Simulation summary

r2SCAN + spin-orbit coupling run on trigonal ordered W0.75Mo0.25Fe2 (P3m1) finished: magnetocrystalline anisotropy constant = -3.16 MJ/m³, magnetocrystalline anisotropy energy = -0.38 meV per magnetic atom, spin magnetization = 1.57 T
r2SCAN+rVV10 run on monoclinic KAgCd2Br6 (C2/c) finished: electric field gradient (EFG) Vzz at cadmium nuclei = 2.95 ×10²¹ V/m², EFG asymmetry parameter η at the Cd site = 0.90
r2SCAN run on monoclinic rubidium hydrogen sulfate (P2_1/c) finished: ΔE_hull = 0.0 meV atom⁻¹, energy of cohesion = 4.15 eV/atom, calculated density = 2.90 g/cm^3; vs expt.: RbHSO4 (rhombic): density 2.892 g/cm³ (289 K)
r2SCAN run on Pd3S2 (C2/c) finished: N_4d(EF) of Pd in states/(eV·Pd atom) = 0.41, N_3p(EF) of S in states/(eV·S atom) = 0.39
r2SCAN+rVV10 run on monoclinic bismuth telluride (C2/m) finished: electron effective mass in a direction tilted 8 degrees from the a axis = 0.072 m₀, electron effective mass along [010] = 0.19 m₀, conduction-band effective mass at 8° from the normal to the (001) plane = 0.90 m₀; vs expt.: Bi2Te3 (rhombohedral tetradymite, R-3m): electron mass 0.25 m_e (single crystal, in the basal plane, 300 K, time-resolved ARPES)
r2SCAN run on tetragonal BaSn2BrF5 (P4/nmm) finished: hole effective mass in the ab plane = 0.70 m₀, hole eff. mass (c direction) = 32 m₀
r2SCAN + spin-orbit coupling run on tetragonal LaPd2F11 (I4/mcm) finished: spin-splitting energy ΔE (VB) = 0.00 meV, spin-splitting parameter α of the valence band = 0.00 eV Å, spin-orbit-induced spin splitting in the conduction band = 0.00 meV, conduction band spin splitting parameter αc = 0.00 eV Å
r2SCAN+rVV10 run on SrHTe (R3m) finished: energy separation ΔE to the next valence band = 0.00 eV